DFT results

Crystal; Space group; System; experiment; Theory; Remark; Result
LiTi4O8 (lithium titanium oxide); F-43m; -; -; r2SCAN, with independent particles; -; "imaginary refractive index k of the film at 248 nm 0.73; film refractive index at 248 nm 2.26"
Ni7PtSi8 (nickel platinum silicide); P-1; -; -; DFT-r2SCAN; -; cell volume per atom 12.3 Å3/atom
berlinite (AlPO4); P3121; -; -; DFT-r2SCAN; -; "maximum zone-center phonon frequency without the nonanalytic correction 1232 1/cm; fraction of the full-spectrum IR intensity in the strongest line between 770 and 1250 cm⁻¹ 35 %; IIR of the most intense line in the range 770–1250 cm⁻¹ 1565 km/mol per formula unit; ΣI_IR/V (770–1250 cm⁻¹) 40.01 km/mol per Å³; wavenumber of the most intense infrared band in the 770–1250 cm⁻¹ region 1101 1/cm"
In2AgSbTe2; I-4m2; -; -; DFT-r2SCAN; -; compression modulus 42 GPa
TlFeO3 (thallium iron oxide); Pnma; -; -; r2SCAN+U; -; "largest atomic magnetic moment 3.96 Bohr magnetons; μ_0M_s 0.00 T; min(E_non-FM) − EFM -189 meV per magnetic atom"
half-Heusler SnAuMn; -; (331) facet; -; DFT-r2SCAN; -; γ_surf 1.01 J m-2
SnTi3Ca4Si4O20; P-1; -; -; Boltzmann equation in r2SCAN; -; "coherence fraction κC/(κP + κC) at 300 K from r2SCAN BTE calculations 35.98 %; κL anisotropy (max/min) at 300 K from the r²SCAN phonon BTE 1.37; κ_lat along the lowest-conductivity axis (T = 300 K, BTE, r²SCAN) 1.94 W m-1 K-1; mean phonon Γ/ω at 300 K (r2SCAN BTE) 4.16 %; directionally averaged lattice contribution to the thermal conductivity at 300 K (DFT, r2SCAN) 2.35 W m-1 K-1"
In4Te3 (indium telluride); Pnnm; -; -; Boltzmann equation in r2SCAN+rVV10; -; "coherence fraction κC/(κP + κC) at 300 K from r2SCAN BTE calculations 17.00 %; κL anisotropy (max/min) at 300 K from the r²SCAN phonon BTE 1.84; κ_lat along the lowest-conductivity axis (T = 300 K, BTE, r²SCAN) 0.49 W m-1 K-1; mean phonon Γ/ω at 300 K (r2SCAN BTE) 3.60 %; r2SCAN BTE lattice thermal conductivity at 300 K, averaged over x, y and z 0.67 W m-1 K-1"
MgHg2Te3 (magnesium mercury telluride); Imm2; -; -; DFT-r2SCAN; -; cell volume per atom 34.9 Å3/atom
SrGa2As2 (strontium gallium arsenide); P2/m; temperature: 300, bands: hse06, carriers: electrons, doping: 18; -; perturbation theory (r2SCAN); -; ε_inf specified in the AMSET settings 11.6
Er3GaS6 (erbium gallium sulfide); Cmc21; -; -; r2SCAN+rVV10; -; compression modulus 76 GPa
KCrO2 (potassium chromium oxide); P63/mmc; -; -; r2SCAN+U; -; formation enthalpy -2.14 eV atom⁻¹
Bi2SnSe4; R-3m; -; -; DFT-HSE06; without spin-orbit coupling; calculated electronic band gap 0.61 eV
RbLiO; Pnma; -; volume = 17.11 Å³/atom (diffraction); rev-vdW-DF2; -; cell volume per atom 17.0 Å3/atom
Y2HgO4 (yttrium mercury oxide); P-3m1; -; -; DFT-r2SCAN; -; "shear modulus 20 GPa; Young's modulus E 56 GPa"
Rh7B3; P63mc; -; -; DFT-r2SCAN; -; minimum over directions of the phonon-limited resistivity ρ at 300 K (r2SCAN, with SOC correction if any) 104.70 μΩ·cm